DFT results

With GGA-PBE, we obtain for B3 Ni4 [C2/c, no. 15] (+3% (100) biaxial strain, out-of-plane dimension fixed) a mean nearest-neighbor separation of 2.020 Å, a smallest first-neighbour distance of boron of 1.884 Å and a longest B–X distance (X = first-shell neighbor) of 2.163 Å.
With GGA-PBEsol, we obtain for InGaO3 [C2/m] a volume of 11.6 Å3/atom. Experimentally, InGaO3 (P63/mmc) has a volume of 11.42 Å³/atom (diffraction).
Calculations on Al1 B3 N4 [P-43m, no. 215] (+4.5% axial strain in the [111] direction) with PBEsol+D3(BJ) yield a strain energy E<sub>s</sub> of 26.30 meV per atom and a uniaxial tensile stress (negative in compression) of 26.68 GPa.
With GGA-PBE, we obtain for tetragonal BaC<sub>2</sub> (remark: without LO-TO splitting) a maximum zone-center phonon frequency (no LO-TO splitting) of 1845 cm^-1. In the lab, it shows a highest zone-centre phonon of 1833 cm⁻¹ (Raman).
With MACE-MPA-0 (machine-learned potential), we obtain for Fe1 Mn1 Pt2 [P4/mmm, no. 123] (remark: not the ground state) an enthalpy of formation of -0.30 eV/atom.
With GGA-PBEsol, we obtain for bcc K a near-Fermi-level density of states (DOS, window half-width ≈ 0.2 eV) of 0.728 states/eV per atom, a Fermi velocity averaged over the Fermi surface of 8.465 10⁵ m/s, a G<sub>H</sub> of 1.36 GPa, a polycrystalline Young's modulus (Hill) of 3.65 GPa, an elastic constant C<sub>11</sub> of 4.30 GPa and an elastic constant C<sub>12</sub> of 3.51 GPa. Measurements on K (Im-3m) find a shear modulus of 1.3 GPa (bcc), a Young's modulus of 3.4 GPa, a C11 of 3.7 GPa (bcc, single crystal, 298 K) and a C12 of 3.1 GPa (300 K).
Calculations on Ir2 Ni1 [Immm, no. 71] with r²SCAN yield a near-Fermi-level density of states (DOS, window half-width ≈ 0.2 eV) of 1.074 states/eV per atom and a Fermi velocity averaged over the Fermi surface of 3.770 10⁵ m/s.
Calculations on Cd1 Hg1 S1 Te1 [R3m, no. 160] ((0001) in-plane biaxial strain of +1.5%) with PET-OMAD-S (machine-learned potential) yield a softest optical mode frequency at q = 0 (negative if unstable) of 22.08 cm^-1.